First-principles data

Measurements on GaO2H (Pnma) find a volume of 8.22 Å³/atom (293 K, diffraction). Within r²SCAN, tsumgallite (GaO2H) is found to have an average volume per atom of 8.2 Å³ per atom.
Within RPA on RPBE's orbitals, for r2SCAN's lowest face, NaCl-type ScAs is found to have a surface energy γ (RPA) of 0.89 J/m2.